First-principles data

| compound | symmetry | case | theory | theoretical bandgap [eV] | measured |
|---|---|---|---|---|---|
| Cr<sub>2</sub>Te<sub>3</sub> (chromium(III) telluride) | #148 | - | DFT (PBE) | 0.00 | - |
| YNi<sub>2</sub>Ge<sub>2</sub>(100) surface | #139 | 6.1 Å thick film | DFT-LDA | 0.00 | - |
| cuprite-structure silver oxide(111) surface | - | 10.7 Å thick film | HSE06+D3(BJ)-ATM | 1.51 | bulk Ag2O (Pn-3m): band gap 1.2 eV (300 K) |
| Ni<sub>2</sub>Ge (dinickel germanide) | #194 | (11-20) face, 6.0 Å thick film | DFT (PBE) | 0.00 | - |
| WSTe | #160 | nanosheet, 4 layers thick | r2SCAN meta-GGA | 0.00 | - |
| WRuN | P4/nmm | (100) surface, 5.7 Å film | r2SCAN meta-GGA | 0.00 | - |
| IrInBi | #216 | - | DFT (PBEsol) | 0.00 | - |
| SnSi<sub>2</sub>O<sub>6</sub> | #21 | - | r2SCAN meta-GGA | 4.00 | - |
| wurtzite indium antimonide | - | - | r2SCAN+rVV10 | 0.00 | InSb (zincblende, F-43m): band gap 0.17 eV (300 K) |
| Ga2AlPAs2 | I-4m2 | (100) surface, 5.9 Å film | DFT (PBEsol) | 0.18 | - |
| LaYAg<sub>2</sub>W<sub>4</sub>O<sub>16</sub> | #5 | - | PBE0 | 5.14 | - |
| GeSi<sub>5</sub>(11-20) surface | #156 | H-capped slab of thickness 5.9 Å | HSE06@PBE | 2.17 | - |
| GeBrI | P3m1 | - | HSE06@PBE | 2.83 | - |
| ordered Ge<sub>0.75</sub>Si<sub>0.25</sub>(100) surface | #12 | H-capped slab of thickness 6.5 Å | HSE06@PBE | 1.76 | - |
| CeAgCuGe2 | I-4m2 | - | DFT (PBEsol) | 0.00 | - |
| shandite-type Ni<sub>3</sub>Sn<sub>2</sub>S<sub>2</sub> | - | - | DFT (PBEsol) | 0.00 | band gap 0 eV (metallic, no gap) |
| wurtzite CdTe | P63mc | (11-20) surface, 9.2 Å film | DFT (PBEsol) | 1.67 | CdTe (P63mc): band gap 1.47 eV (film, UV-Vis absorption) |
| Ga<sub>2</sub>AlSb<sub>3</sub>(010) surface | #44 | 19.5 Å thick film | HSE06@PBE | 1.05 | - |
| CrBr3 | R-3 | sheet, 1 layer | HSEsol | 3.02 | bulk CrBr3 (R-3): optical gap 1.68 eV (4.2 K, optical absorption) |
| Au | Fm-3m | (110) surface, 13.2 Å film | DFT (PBEsol) | 0.00 | bulk Au (Fm-3m): band gap 0 eV (a metal, no gap) |
| ordered Sc<sub>0.6</sub>Al<sub>0.4</sub>N | #71 | - | DFT (PBEsol) | 0.49 | - |
| RbCdCl<sub>3</sub> (rubidium cadmium chloride) | #221 | - | HSE06@PBE | 3.19 | - |
| In2SeS | Pmn21 | - | PBEsol+D3 | 0.53 | - |
| TaS2 | R-3m | sheet, 1 layer | LDA+SOC | 0.00 | - |
| PdSi (palladium monosilicide) | #198 | (001) face, 4.9 Å thick film | DFT (PBEsol) | 0.00 | bulk PdSi (B31, Pnma): band gap 0 eV (a metal, no gap) |
| ordered In<sub>0.5</sub>Ga<sub>0.5</sub>Se | #164 | - | DFT-LDA | 0.21 | - |
| Mg2Pt3O8 | R-3m | (0001) surface, 4.8 Å film | DFT (PBE) | 1.63 | - |
| rock-salt lithium hydride | - | - | GW (G0W0 from PBEsol) | 4.66 | - |
| LiZrNbCu | Pmm2 | (010) surface, 15.2 Å film | DFT-LDA | 0.00 | - |
| Ag3Ge | P-6m2 | (11-20) surface, 4.3 Å film | DFT-LDA | 0.00 | - |
| ZnSnN<sub>2</sub> (zinc tin nitride) | #156 | (11-20) face, 6.8 Å thick film | RPBE | 0.25 | - |
| Co2B | I4/mcm | (101) surface, 8.0 Å film | DFT (PBEsol) | 0.00 | bulk Co2B (I4/mcm): band gap 0 eV (a metal, no gap) |